DFT results

We ran DFT (PBEsol) on PbTe (lead(II) telluride) in P63/mmc and found that its cell volume per atom is 33.7 A^3/atom. When PbTe (Fm-3m) is measured, the volume is 29.18 Å³/atom (diffraction).
We ran TM on a Cr(V) center in TaVO5 in Pnma (1 out of 4) and found that its net spin magnetisation per cell is 1 μB and its maximum site-projected spin moment is 0.805 μB.